First-principles data

Task: estimate the DFT (r2SCAN) result for Al₂NbNi₂Pt₃ (space group P3m1).
Answer: density 12.24 g/cm³, mean distance to the nearest neighbour 2.474 Å, lattice constant a 4.105 Å, lattice constant c 7.894 Å and mean distance from the Pt site to its first shell of neighbours 2.688 Å

Task: estimate the DFT (r2SCAN) result for Br₆NbV (space group Fm3̄m).
Answer: density 3.723 g/cm³, mean distance to the nearest neighbour 2.568 Å, lattice constant a 10.36 Å and mean distance from the Br site to its 2 nearest neighbours 2.590 Å

Task: estimate the DFT (r2SCAN) result for AsInPbSe (space group R3m).
Answer: density 5.860 g/cm³, mean distance to the nearest neighbour 2.733 Å, lattice constant a 4.355 Å, lattice constant c 24.64 Å and mean distance from the Pb site to its 4 nearest neighbours 2.970 Å

Task: estimate the DFT (PBEsol) result for In2CuCrS4 (space group Amm2).
Answer: density 4.487 g/cm³, mean distance to the nearest neighbour 2.372 Å, lattice constant a 3.965 Å, lattice constant b 7.986 Å, lattice constant c 11.07 Å and mean distance from the Cr site to its 4 nearest neighbours 2.386 Å

Q: What does HSE06+D3 give for CF₃I (space group Cmc2₁)?
A: The density is 3.028 g/cm³, the mean distance to the nearest neighbour is 1.495 Å and the mean distance from the I site to its first shell of neighbours is 2.138 Å.

Q: What does DFT (PBEsol) give for CoNiPt (space group P3m1)?
A: The density is 14.05 g/cm³, the mean distance to the nearest neighbour is 2.485 Å, the lattice constant a is 2.618 Å, the lattice constant c is 12.45 Å and the mean distance from the Pt site to its 12 nearest neighbours is 2.690 Å.

Q: What does DFT (r2SCAN) give for HfTe (space group P6₃/mmc)?
A: The density is 10.93 g/cm³, the mean distance to the nearest neighbour is 2.903 Å, the lattice constant a is 3.692 Å, the lattice constant c is 7.883 Å and the mean distance from the Hf site to its 6 nearest neighbours is 2.903 Å.

Task: estimate the DFT (r2SCAN) result for HfZr4In (space group Cmmm).
Answer: density 8.063 g/cm³, mean distance to the nearest neighbour 3.136 Å, lattice constant a 4.458 Å, lattice constant b 13.78 Å, lattice constant c 4.412 Å and mean distance from the Hf site to its 12 nearest neighbours 3.163 Å

Task: estimate the DFT (PBEsol) result for AgAu₃Pd₄Ta₄ (space group C2).
Answer: density 16.06 g/cm³, mean distance to the nearest neighbour 2.784 Å, lattice constant a 9.429 Å, lattice constant b 8.400 Å, lattice constant c 4.906 Å and β of the conventional cell 100.3 °

Q: What does DFT (PBEsol) give for BeMnO₂ (space group I4̄2d) (remark: not the ground state)?
A: The density is 4.191 g/cm³, the mean distance to the nearest neighbour is 1.763 Å, the lattice constant a is 4.395 Å, the lattice constant c is 7.871 Å and the mean distance from the Mn site to its 4 nearest neighbours is 2.046 Å.

Task: estimate the DFT (PBEsol) result for AgInSn (space group C2/m).
Answer: density 7.847 g/cm³, mean distance to the nearest neighbour 2.817 Å, lattice constant a 7.852 Å, lattice constant b 4.520 Å, lattice constant c 8.531 Å and β of the conventional cell 107.3 °

Task: estimate the DFT (r2SCAN) result for AlHf₂N (space group R3̄m).
Answer: density 10.59 g/cm³, mean distance to the nearest neighbour 2.410 Å, lattice constant a 3.168 Å, lattice constant c 21.54 Å and mean distance from the Al site to its 12 nearest neighbours 3.059 Å

Task: estimate the DFT (PBEsol) result for BiCuSn (space group Fddd).
Answer: density 9.860 g/cm³, mean distance to the nearest neighbour 2.849 Å, lattice constant a 5.563 Å, lattice constant b 9.514 Å, lattice constant c 19.92 Å and mean distance from the Cu site to its 10 nearest neighbours 2.897 Å

Q: What does DFT (r2SCAN) give for CHfN₃V₃ (space group P4/mmm)?
A: The density is 8.088 g/cm³, the mean distance to the nearest neighbour is 2.135 Å, the lattice constant a is 4.270 Å, the lattice constant c is 4.339 Å and the mean distance from the V site to its 6 nearest neighbours is 2.147 Å.

Task: estimate the DFT (r2SCAN) result for Hf₆Ta (space group I4/mmm).
Answer: density 13.61 g/cm³, mean distance to the nearest neighbour 3.103 Å, lattice constant a 3.152 Å, lattice constant c 30.74 Å and mean distance from the Hf site to its 8 nearest neighbours 3.138 Å

Experiment gives O12WY6 (R-3) a = 9.751, c = 9.332 Å (diffraction). Experiment gives O12WY6 (Fm-3m) a density of 6000 kg/m³.
Q: What does DFT (r2SCAN) give for O₁₂WY₆ (space group R3̄)?
A: The density is 5.875 g/cm³, the mean distance to the nearest neighbour is 2.096 Å, the lattice constant a is 9.769 Å, the lattice constant c is 9.328 Å and the mean distance from the Y site to its 6 nearest neighbours is 2.293 Å.